Ca3PdAg2 (space group P4/mmm) was studied in BLYP (remark: doubtful), where its density of states N(E) averaged over approximately E_F ± 0.2 eV equals 0.537 states/eV per atom.

trigonal RbPtO6I (space group P312, no. 149) ((11-20)-plane biaxial strain: -0.8%) was studied in PET-OMat-S (machine-learned potential), where its elastic strain energy equals 0.570 meV per atom and its ⟨σ_∥⟩ (tension positive) equals -0.695 GPa.

Within WC, tetragonal CsKMnF2Cl4 (space group I-4m2, no. 119) (remark: doubtful: the cell and its end members may not have kept one structure) is found to have an E_mix (ref. Cs2MnF2Cl4 and K2MnF2Cl4, both I4/mmm) of 8.740 meV per atom.

Within HSE06, tetragonal Ir3In2Al (space group P4/mmm, no. 123) (ε_biax = +3.6% in the (001) plane, all other strains zero) is found to have a computed energy band gap of 0.00 eV.

triclinic ordered H2Mg0.5Cd0.5O2 (space group P1, no. 1) was studied in DD-r²SCANH, where its computed energy band gap equals 6.40 eV.

TaTi2SiC4 (space group P3m1) was studied in PET-OMat-S (machine-learned potential), where its enthalpy of formation equals -0.11 eV per atom.

tetragonal KCs2F3 (space group I4/mmm, no. 139) was studied in HSE06, where its calculated density equals 3.028 g/cm³, its average nearest-neighbour interatomic distance equals 2.896 Å, its lattice parameter c equals 18.32 Å and its ⟨d⟩ from the Cs site to its 5 NNs equals 2.816 Å.

rhombohedral Sr2PtZn (space group R3m, no. 160) was studied in r2SCAN, where its product of resistivity and electron mean free path in the ab plane equals 19.89 10⁻¹⁶ Ω m² and its out-of-plane (c-axis) ρλ product equals 22.39 10⁻¹⁶ Ω m².

orthorhombic ordered Ta1.5Nb0.5Ni (space group Fmm2, no. 42) was studied in HSE06 (remark: without LO-TO splitting), where its highest-frequency Γ mode without LO–TO splitting equals 349 cm^-1.

tetragonal In2SnPb (space group I-4m2, no. 119) (+2% uniaxial strain parallel to [010]) was studied in r2SCAN (remark: doubtful), where its mean Fermi speed equals 10.05 10⁵ m/s and its elastic strain energy equals 0.814 meV per atom.

TaNiAs (space group P-62m) was studied in TASK, where its density of states N(E) averaged over approximately E_F ± 0.2 eV equals 0.481 states/eV per atom.

Within r²SCAN+rVV10, vacancy-ordered double perovskite Rb2ZrCl6 is found to have an atomic volume of 28.1 Å³/atom. As measured, it has a volume of 29.29 Å³/atom (diffraction).

tetragonal Sr3ZnN2O (space group P4/mmm, no. 123) was studied in PBEsol, where its elastic stiffness c13 equals 42.44 GPa, its elastic stiffness c33 equals 194.6 GPa, its elastic stiffness c44 equals 30.26 GPa, its ν_VRH equals 0.266, its longitudinal sound velocity v_l (polycrystalline) equals 5.282 km/s and its polycrystalline shear wave velocity equals 2.983 km/s.

Within r2SCAN, monoclinic CdHg2S3 (space group Cc, no. 9) (remark: without LO-TO splitting) is found to have a highest-frequency Γ mode without LO–TO splitting of 290 cm^-1.

Within WC, hexagonal ordered Cs0.5Rb0.5LaO2 (space group P-6m2, no. 187) ((0001)-plane biaxial strain: -1.5%) is found to have an atomic volume of 19.5 Å³/atom.

monoclinic NaPbH (space group P2_1/m, no. 11) was studied in PBEsol, where its computed energy band gap equals 0.00 eV.

orthorhombic TaNbAu3 (space group Cmcm, no. 63) was studied in PBEsol, where its density of states N(E) averaged over approximately E_F ± 0.4 eV equals 0.687 states/eV per atom, its Voigt–Reuss–Hill shear modulus equals 60.81 GPa, its polycrystalline Young's modulus (Hill) equals 165.4 GPa, its ω_max(Γ) of the simulation cell equals 198.5 cm^-1, its E_mix (ref. Nb2Au3 and Ta2Au3, both I4/mmm) equals -1.832 meV per atom and its ν_VRH equals 0.360.

Within r2SCAN, tetragonal Ca2La2Ru (space group P4/mmm, no. 123) is found to have an atomic volume of 35.7 Å³/atom.

Within HSE06, hexagonal LaAlSn (space group P-6m2, no. 187) is found to have an enthalpy of formation of -0.71 eV per atom.

tetragonal W4Cu (space group I4/m, no. 87) was studied in PBEsol, where its elastic stiffness c44 equals 130.9 GPa, its polarization-averaged intraband plasma energy equals 4.874 eV, its unscreened plasma energy in the basal plane equals 4.483 eV, its Drude plasma energy ħω_p along the c axis equals 5.576 eV, its product of resistivity and electron mean free path, averaged over directions equals 9.332 10⁻¹⁶ Ω m² and its product of resistivity and electron mean free path in the ab plane equals 10.92 10⁻¹⁶ Ω m².

tetragonal MoZn3 (space group P4/mmm, no. 123) was studied in vdW-DF3-opt2, where its atomic volume equals 14.2 Å³/atom.

Within LDA, rhombohedral Sc2AsO (space group R-3m, no. 166) is found to have a density of states N(E) averaged over approximately E_F ± 0.2 eV of 0.442 states/eV per atom and a mean Fermi speed of 4.297 10⁵ m/s.

Within r2SCAN, L12 VPt3 is found to have a density of states N(E) averaged over approximately E_F ± 0.2 eV of 0.908 states/eV per atom, a mean Fermi speed of 3.162 10⁵ m/s, a spin polarization P close to the Fermi level of 57.87 % and a maximum atom-resolved spin moment of 1.752 μB. As measured, VPt3 (phase not stated) has an ordered moment of 1 μB (for V, 1.7 K, atomically ordered).

Within PET-MAD-S 1.6 (machine-learned potential), orthorhombic AgSn2Te3 (space group Immm, no. 71) (+2% uniaxial strain parallel to [010]) is found to have an atomic volume of 30.0 Å³/atom.

Within PBEsol, NaIrSe2 (space group R3m) is found to have an elastic Debye temperature θ_D of 209.9 K.

tetragonal TaWGeSi3 (space group P4mm, no. 99) was studied in r2SCAN, where its computed energy band gap equals 0.00 eV.

Within PBEsol, cubic LaFe2 (space group Fd-3m, no. 227) is found to have a net spin moment of 1.11 μ_B/atom.

cubic Ca2CdTeO6 (space group Fm-3m, no. 225) was studied in HSE06, where its atomic volume equals 13.5 Å³/atom.

Within r2SCAN, chalcopyrite ZnSnP2 (space group I-42d, no. 122) (under 1 GPa) is found to have a computed energy band gap of 1.34 eV. Measurements on ZnSnP2 (I-42d) at ambient pressure find a band gap of 1.66 eV.

monoclinic ordered Sn0.375Si0.125Ge0.5 (space group Cm, no. 8) (under 2 GPa) was studied in PET-OMAD-S (machine-learned potential), where its lowest Γ-point phonon frequency excluding acoustic modes (imaginary reported as negative) equals 20.90 cm^-1.

trigonal Sn2SiS2Se4 (space group P3m1, no. 156) was studied in r²SCAN+D3(BJ) (remark: without LO-TO splitting), where its highest-frequency Γ mode without LO–TO splitting equals 454 cm^-1.

CoRuPd4Al6 (space group I4/mmm) was studied in MACE-MPA-0 (machine-learned potential), where its incompressibility equals 165 GPa.